We ran DFT (PBEsol) on rhombohedral Zn2Cd3S3Se2 (R3m) (-4.5% uniaxial strain along [1-100], other dimensions held) and found that its computed bandgap is 1.01 eV.
We ran RPBE on a two-dimensional crystal of HfTiPTe2 and found that its workfunction is 4.81 eV.
When FeNiB2 (Amm2) is calculated with DFT-LDA, the average volume per atom is 7.6 A^3/atom.
When Al2PAs (R3m) is calculated with MACE-MPA-0 (machine-learned potential), the lowest optical phonon frequency at Γ (imaginary shown as negative) is 95.78 cm^-1.
When tetragonal strontium tin oxide (I4/mcm) (+0.75% uniaxial strain along [001]) is calculated with rigid-ion Morse (force field), the average volume per atom is 13.4 A^3/atom. Experimentally, unstrained SrSnO3 (Pnma) has a volume of 13.13 Å³/atom (diffraction).
We ran MACE-MPA-0 (machine-learned potential) on orthorhombic CdZn2Te3 (Cmc21) and found that its bulk modulus is 43 GPa.
We ran r2SCAN meta-GGA on hexagonal MoWP2I2 (P-6m2) (remark: doubtful: it includes the strain energy of another functional's geometry) and found that its formation energy is 0.24 eV per atom.
We ran DFT (PBEsol) on monoclinic Pd2HfZrSi4 (Pm) and found that its average volume per atom is 15.9 A^3/atom.
When tetragonal SrBaLi2H6 (P4/mmm) is calculated with PBE+D3 (remark: doubtful), the hole effective mass (harmonic mean over directions) is 0.310 m_e.
When rhombohedral NbTi3HfN5 (R3m) is calculated with SevenNet-0 (machine-learned potential), the elastic tensor component C44 is 159.8 GPa.
We ran PBE+D3(BJ) on trigonal NbSSe (P-3m1) and found that its formation energy is -1.00 eV per atom.
When gamma-cuprous iodide (F-43m) is calculated with GW (G0W0@PBE), the computed bandgap is 1.88 eV. Measurements on it find a band gap of 3.12 eV (γ, zincblende, 0 K, direct).
We ran DFT (PBE) on tetragonal AlRuLa2O6 (P4/mmm) and found that its average volume per atom is 11.9 A^3/atom.
We ran HSE06@PBE on tetragonal InYN2 (P4/nmm) and found that its computed bandgap is 1.70 eV.
We ran SevenNet-l3i5 (machine-learned potential) on Pt2Rh (P-3m1) and found that its lowest optical phonon frequency at Γ (imaginary shown as negative) is 52.17 cm^-1.
When trigonal Al2GaAs3 (P3m1) is calculated with PBEsol0, the computed lowest direct bandgap is 2.556 eV.
We ran SevenNet-0 (machine-learned potential) on rhombohedral TaSi4C5 (R3m) and found that its lowest optical phonon frequency at Γ (imaginary shown as negative) is 79.70 cm^-1.
When Nd5Co19B6 (P6/mmm) is calculated with DFT (PBE), the formation energy is -0.25 eV per atom.
We ran DFT (PBEsol) on Heusler AlRu2Nb and found that its average volume per atom is 14.3 A^3/atom. Experiment gives it a volume of 14.43 Å³/atom (diffraction).
When Sc3Al2N5 (Immm) (-1% biaxial strain in the (001) plane) is calculated with DFT (PBEsol), the maximum first-shell bond length around nitrogen is 2.243 Å and the strain perpendicular to the (001) plane is 0.451 %.
We ran MACE-MPA-0 (machine-learned potential) on tetragonal GaCa3N3 (P4/mmm) and found that its bulk modulus is 73 GPa.
We ran revTPSS on trigonal ZnCd2MgO4 (P3m1) (remark: doubtful: it includes the strain energy of another functional's geometry) and found that its formation energy is -1.43 eV per atom.
When tetragonal SnPb2Se3 (I4/mmm) (at 2 GPa) is calculated with rSCAN, the average volume per atom is 27.6 A^3/atom.
When monoclinic NiCoRu (Cm) (+2.4% biaxial strain in the (100) plane, other dimensions held) is calculated with SevenNet-0 (machine-learned potential), the energy relative to the unstrained structure is 19.77 meV/atom and the half-trace of the in-plane stress tensor (compression negative) is 10.46 GPa.